Formula; Symmetry; Case; measured; Method; Remark; Result
MoAl₅; P6₃22, No. 182; -; -; r²SCAN; -; electronic density of states near the Fermi level (within about 0.4 eV) 0.183 states/eV per atom
ordered Sn₀.₅Si₀.₅O₂; Pmn2₁, No. 31; -; -; PBE+D3(BJ); doubtful: it includes the strain energy of another functional's geometry; E_f -2.13 eV atom⁻¹
Co₃NiSi₈; Pmmm, No. 47; neutral vacant Co site (Va_Co) (site 2 of 2), 24-atom cell, from the pure elements; -; SevenNet-0 (machine-learned potential); -; formation energy 1.91 eV
Ga3Al2P2As3; Cm; neutral As vacancy (next to 4 Ga), 30-atom cell; -; GGA-PBEsol; -; "mean radial shift ⟨Δr⟩ of the defect's first neighbours (negative if inward) -0.311 Å; displacement d_max of the most displaced host atom 0.541 Å"
TiMoN₂; -; (10-10) film, about 7 Å thick, with As for the outermost N; -; PW91; -; electronic density of states near the Fermi level (within about 0.2 eV) 0.652 states/eV per atom
rutile TiO₂; -; neutral vacant Ti site (Va_Ti), 24-atom cell; undoped TiO2 (rutile, P42/mnm): band gap 3.03 eV; r²SCAN; -; "calculated widest gap in the density of states around EF 1.829 eV; calculated E_gap (HOMO-LUMO) 0.000 eV"
PtSi; -; (010) film, about 7 Å thick, with Pd for the outermost Pt; -; r²SCAN; -; electronic density of states near the Fermi level (within about 0.2 eV) 0.370 states/eV per atom
ordered Sc₃Ga₀.₅Al₀.₅C; P4/mmm, No. 123; neutral vacant Sc site (Va_Sc) (site 1 of 3), 30-atom cell; -; GGA-PBEsol; -; electronic density of states near the Fermi level (within about 0.4 eV) 0.496 states/eV per atom